RPBE gives 3C-silicon carbide (+3% biaxial strain in the (110) plane) a volume per atom of 11.2 Å³/atom. Measurements on unstrained SiC (F-43m) find a volume of 10.35 Å³/atom (diffraction).